Calculated properties

Task: estimate the r2SCAN+U result for orthorhombic Ir4Cr3O14 (Pnnm).
Answer: bulk modulus K 251 GPa

Task: estimate the HSE result for monoclinic OsPb2CaO6 (P2_1/c).
Answer: Heyd–Scuseria–Ernzerhof (HSE06) energy gap Eg 0.26 eV

Q: What does PBE+U give for tetragonal V2NaF6 (P4/n)?
A: The net spin moment is 0.6 μ_B/atom.

Q: What does PBE+D3 give for O4N3H9S2 (P1)?
A: The ρ_calc is 1.61 g/cm^3.

Task: estimate the r²SCAN result for Sc2BeGa (Fm-3m).
Answer: ΔHf -0.4 eV/atom

Q: What does r2SCAN+U give for orthorhombic Fe5LiO8 (Imma)?
A: The ΔHf is -1.8 eV/atom.

Q: What does a Pourbaix diagram (r2SCAN+rVV10, with tabulated energies of ions and oxides) give for rhombohedral BiTlSe2 (R-3m)?
A: The worst-case fractional loss of atoms except O and H by dissolution or volatilisation at pH 7 for potentials from −0.7 to 0.7 V is 75 %, the PBR based on oxygen-containing solid products at the largest decomposition driving force (pH 7, −0.7 to 0.7 V) is 0.0 and the max. ΔG_pbx (pH 7, −0.7 to 0.7 V) is 0.54 eV/atom.

Task: estimate the a test of r2SCAN's magnetic order (no splitting calculated) result for trigonal VCrS3 (P-31c).
Answer: HSE06-calculated average altermagnetic (AM) splitting of opposite-spin bands 0.000 eV

Q: What does r2SCAN+rVV10 give for cubic Ca3PCl3?
A: The net spin moment is 0.0 μ_B/atom.

Q: What does HSE06+D3 give for tetragonal GaCuKF6 (P-42_1m)?
A: The ΔHf is -2.5 eV/atom.

Task: estimate the HSE result for monoclinic BiLi11O8 (C2/m).
Answer: computed VBM–CBM gap 3.3 eV

Task: estimate the GGA-PBE result for Hf2MnCo3 (R-3m).
Answer: maximum local moment m_max 2.15 μB, μ0M 0.48 T, absolute spin polarisation at the Fermi level 1 % and magnetic energy difference ΔE = E_other − EFM (lowest-energy other order) 2 meV per magnetic atom